Q: What does GGA-PBEsol give for L12 TaRh3 in Pm-3m?
A: The volume is 14.2 Å³/atom.
In experiments on TaRh3 (Pm-3m), the volume is 14.38 Å³/atom (diffraction).

Task: estimate the RPBE result for SrNi2Ge2 in I4/mmm.
Answer: density of states within about 0.2 eV of the Fermi level 0.628 states/eV per atom

Q: What does GGA-PBEsol give for Nb2InC MAX phase in P63/mmc?
A: The lattice constant a is 3.159 Å, the lattice constant c is 14.33 Å, the density is 8.384 g/cm³ and the mean distance to the nearest neighbour is 2.384 Å.
Experimentally, Nb2InC (P63/mmc) has a = 3.17, c = 14.37 Å and a density of 8.3 g/cm³ (theoretical density from lattice parameters).

Task: estimate the GGA-PBEsol result for 3C-SiC in F4̄3m, #216 (-1% uniaxial strain along [110]).
Answer: density 3.244 g/cm³, mean distance to the nearest neighbour 1.879 Å, shortest distance from C to its first shell of neighbours 1.879 Å, longest distance from C to its first shell of neighbours 1.885 Å and mean transverse strain 0.155 %
When unstrained SiC (3C, F-43m) is measured, the density is 3.22 g/cm³ (300 K).

Task: estimate the LDA result for cubic SrF₂ in Fm3̄m, #225.
Answer: volume 15.1 Å³/atom
Experimentally, it has a volume of 16.26 Å³/atom (diffraction).

Task: estimate the PET-OMAD-S (machine-learned potential) result for AlB2-type NbB2 in P6/mmm (at 2 GPa).
Answer: elastic constant C44 224.5 GPa, Poisson's ratio (Hill average) 0.206, longitudinal speed of sound in a polycrystal 8.508 km/s, transverse speed of sound in a polycrystal 5.180 km/s and elastic Debye temperature 817.9 K
In the lab, NbB2 (P6/mmm) at ambient pressure shows a Debye temperature of 617 K (calorimetric, low temperature, acoustic modes only convention, low-temperature heat capacity).

Task: estimate the GGA-PBEsol result for orthorhombic PdSi.
Answer: bulk modulus 172 GPa

Q: What does AM05 give for cadmoselite (CdSe) (at 1 GPa)?
A: The volume is 27.8 Å³/atom.
Experimentally, CdSe (P63mc) at ambient pressure has a volume of 28.05 Å³/atom (diffraction).